| Compound | Space group | System | Method | Remark | Result | measured |
|---|---|---|---|---|---|---|
| K2Sn2S3 | P21/c | - | r2SCAN+rVV10 | - | density 3.41 g/cm³; energy above competing phases 38 meV/atom; cohesive energy 3.49 eV/atom | - |
| CuMg3O4 | No. 221 | - | r²SCAN | - | density 4.51 g/cm³; energy above competing phases 30 meV/atom; cohesive energy 4.95 eV/atom; states at Fermi level 0.17 per eV per atom | - |
| V9Mo | No. 65 | - | r²SCAN | - | density 6.82 g/cm³; energy above competing phases 30 meV/atom; cohesive energy 4.79 eV/atom; states at Fermi level 1.50 per eV per atom | - |
| NiGeF6 | No. 148 | - | r²SCAN | - | bulk modulus 42 GPa | - |
| CrMn2AlB4 | No. 47 | (103) surface | r²SCAN | - | work function 4.7 eV | - |
| ZnIn2SnN4 | No. 31 | (210) surface | r²SCAN | - | surface energy 1.5 J/m² | - |
| Y6In2O | No. 164 | - | r²SCAN | - | density 5.68 g/cm³; energy above competing phases 25 meV/atom; cohesive energy 4.62 eV/atom; states at Fermi level 0.48 per eV per atom | - |
| AlZr4N3 | P63/mmc | interstitial B | r²SCAN | - | binding energy of one added B atom -0.15 eV; volume that one added B atom takes up -3.5 Å³; change of the cell's net moment with one B atom added 0.00 μB | - |
| ZrSn2O6 | P-31m | interstitial Al | r2SCAN, against HSE06's band edges | - | defect's deepest level, from the nearer band edge 1.05 eV | - |
| Sr3MgGe2O8 | C2/c | (102) surface | r²SCAN | - | surface energy 1.1 J/m² | - |
| wulfenite (PbMoO4) | - | - | r²SCAN | - | density 6.79 g/cm³; energy above competing phases -87 meV/atom; cohesive energy 5.28 eV/atom | density 6.7 g/cm³ (wulfenite) |
| Nb2BeGe | No. 11 | - | r²SCAN | - | bulk modulus 186 GPa | - |
| Cu3PSe4 | No. 31 | - | HSE06 | - | calculated least direct gap 1.09 eV | band gap 1.35 eV (optical band gap) |
| Ti6Ir7Ga16 | No. 225 | - | r²SCAN | - | shear modulus 58 GPa | - |
| Rh2CoSn | I4/mmm | (112) surface | RPBE | relaxed again to a c axis 13% longer than its try's | adsorption energy of C by RPBE 1.913 eV; adsorption energy of CH3 by RPBE 0.98 eV; adsorption energy of C less that of CH3 by RPBE 0.94 eV | - |
| Li5As4 | C2/m | interstitial He | r²SCAN | - | binding energy of one added He atom -0.84 eV; volume that one added He atom takes up 6.5 Å³; change of the cell's net moment with one He atom added 0.00 μB | - |
| Lu3Cu3Ga8 | No. 71 | - | r²SCAN | - | magnetic moment 0.0 μB per atom | - |
| KSn(SO4)F | No. 2 | - | PBE0 | - | formation energy -1.8 eV per atom | - |
| LiTlHPO3 | No. 5 | - | r2SCAN+rVV10 | - | magnetic moment 0.0 μB per atom | - |
| VMo2O6 | No. 136 | - | HSE06 | - | calculated band gap 0.3 eV | - |
| U3NbC4 | No. 221 | - | r2SCAN+rVV10 | - | density 12.70 g/cm³; energy above competing phases 79 meV/atom; cohesive energy 7.28 eV/atom; states at Fermi level 0.63 per eV per atom | - |
| Ca35RuN12Te18 | P1 | (1-20) surface | r2SCAN+rVV10 | - | surface energy 0.7 J/m² | - |
| Hf3FeCo8 | No. 160 | dilute-limit Cu incorporation | r²SCAN | - | heat of solution of Cu -0.21 eV; heat of solution of Cu at saturation -0.12 eV; change of volume by one atom of Cu -0.3 Å³; excess of the heat at saturation over that from the element 0.09 eV | - |
| CaZrSb | No. 139 | - | r²SCAN | - | bulk modulus 57 GPa | - |
| Zn3In2Se6 | No. 156 | - | HSE06 | - | calculated band gap 0.4 eV | - |
| ZnMoN2 | No. 186 | Mg_i | r²SCAN | - | voltage for one added Mg atom -1.72 V; volume that one added Mg atom takes up 12.2 Å³; change of the cell's net moment with one Mg atom added 0.00 μB | - |
| Mg8Pd | I4/mmm | - | r2SCAN+rVV10 | - | volume 20 Å³ per atom | - |
| Ir2ZnSi | No. 225 | (110) surface | r²SCAN | - | surface energy 1.1 J/m² | - |
| Al8C32PN15H32Br24 | No. 1 | - | HSE06 | - | calculated band gap 3.4 eV | - |
| Ba4In2Te2Se5 | P4/mbm | Li on In's site | the study of a defect (r2SCAN+rVV10, against HSE06's band edges, with one trapped carrier's self-interaction removed) | - | defect's formation energy in mid-gap, under the growth that favours it 0.17 eV | - |
| Sc6S5 | No. 12 | (131) surface | r2SCAN+rVV10 | - | work function 2.9 eV | - |
| ordered Hg0.75Zn0.25S | No. 215 | - | HSE06 with spin-orbit coupling | - | calculated band gap 1.0 eV | - |